## trigonal Ga3As2Sb (No. 157)
DFT (r2SCAN) results
remark: doubtful: the gap is so narrow that the bands may be crossed or inverted
computed smallest direct gap: 0.098 eV

## orthorhombic TlCdSb (No. 62)
hybrid DFT (HSE06) results
remark: doubtful
computed smallest direct gap: 0.577 eV

## tetragonal K2TlVSe4(001) (No. 121), 19.1 Å thick film
AM05 results
computed smallest direct gap: 0.892 eV

## monoclinic SbAlTe3(010) (No. 11), 6.1 Å thick film
EV93 results
computed smallest direct gap: 1.059 eV

## hexagonal AuRhO2(10-10) (No. 194), 5.3 Å thick film
hybrid DFT (HSE06) results
computed smallest direct gap: 1.228 eV

## orthorhombic In2SeS(110) (No. 31), 11.4 Å thick film
hybrid DFT (HSE06) results
computed smallest direct gap: 1.347 eV

## tetragonal Li2BrI(110) (No. 122), 10.7 Å thick film
HSEsol results
computed smallest direct gap: 5.493 eV

## InGa2BAs4 (Cm), (010) surface, 3.9 Å film
DFT-LDA results
computed smallest direct gap: 1.617 eV

## monoclinic CsMgTlTe2(010) (No. 12), 4.7 Å thick film
HSEsol results
computed smallest direct gap: 2.857 eV

## orthorhombic YPdAs(100) (No. 62), 3.5 Å thick film
HISS+SOC results
computed smallest direct gap: 0.467 eV

## monoclinic InAl2Sb3(100) (No. 5), 6.7 Å thick film
hybrid DFT (HSE06) results
computed smallest direct gap: 0.671 eV

## tetragonal RbKBrI(110) (No. 123), 13.8 Å thick film
HSE06+D3(BJ) results
computed smallest direct gap: 5.083 eV

## monoclinic Sc2Bi2Sb2Te9 (No. 8), two-dimensional (2D) nanosheet, thickness of 2 layers
HSE03 results
computed smallest direct gap: 1.237 eV
hole mass (harmonic mean over directions): 1.959 m_e

## orthorhombic CaTiN2(100) (No. 59), 7.2 Å thick film
hybrid DFT (HSE06) results
computed smallest direct gap: 3.060 eV

## MgSc2SnO6 (P-3m1)
HSEsol results
computed smallest direct gap: 1.858 eV
hole mass (harmonic mean over directions): 1.856 m_e

## KNa4I5 (I4/mmm), (110) surface, 9.8 Å film
HSEsol results
computed smallest direct gap: 4.637 eV

## monoclinic Li2TeS3 (No. 14)
N12-SX results
computed smallest direct gap: 1.361 eV
experiment: band gap 1.95 eV (powder, diffuse reflectance)

## hexagonal Al3AsSb2(10-10) (No. 186), 11.0 Å thick film
rSCAN results
computed smallest direct gap: 1.039 eV

## tetragonal ZnAl2Se4(101) (No. 121), 4.9 Å thick film
hybrid DFT (HSE06) results
computed smallest direct gap: 2.623 eV
experiment: bulk ZnAl2Se4 (I-4): band gap 3.52 eV (13 K, optical energy gap)

## B4PAs2Sb (R3m)
DFT-LDA results
computed smallest direct gap: 1.726 eV

## Sn3GeO8 (Immm), (010) surface, 9.9 Å film
hybrid DFT (HSE06) results
computed smallest direct gap: 2.068 eV

## monoclinic CaInO2Cl(100) (No. 12), 16.2 Å thick film
hybrid DFT (HSE06) results
computed smallest direct gap: 3.347 eV

## monoclinic Ga2Al3P5(100) (No. 5), 8.6 Å thick film
GW (G0W0 from r2SCAN) results
computed smallest direct gap: 1.894 eV

## stishovite (SiO2) (No. 136)
DFT (r2SCAN) results
computed smallest direct gap: 6.512 eV
experiment: optical gap 8.75 eV (single crystal, 290 K, optical absorption threshold)

## orthorhombic HfSn2SiO8(010) (No. 71), 9.8 Å thick film
r2SCAN+D3(BJ) results
computed smallest direct gap: 1.583 eV

## monoclinic InGa2AlO6(010) (No. 15), 9.0 Å thick film
hybrid DFT (HSE06) results
computed smallest direct gap: 2.890 eV

## monoclinic NaSbS2(001), 14.2 Å thick film
hybrid DFT (HSE06) results
computed smallest direct gap: 1.434 eV
experiment: NaSbS2 (alloy, Fm-3m): smallest direct gap 2.0 eV (film, optical absorption)

## orthorhombic MgZnSe2(010) (No. 26), 7.1 Å thick film
HSEsol results
computed smallest direct gap: 3.265 eV

## SrS3, (100) slab, around 13 Å in thickness
sX-LDA results
computed smallest direct gap: 1.906 eV

## MgAg2SiSSe3 (Cm), (010) surface, 16.2 Å film
DFT (r2SCAN) results
computed smallest direct gap: 1.758 eV

## trigonal SrPb2Te3(11-20) (No. 164), 11.5 Å thick film
DFT (PBEsol) results
computed smallest direct gap: 0.872 eV

## orthorhombic BaMg2O3 (No. 71)
hybrid DFT (HSE06) results
computed smallest direct gap: 4.928 eV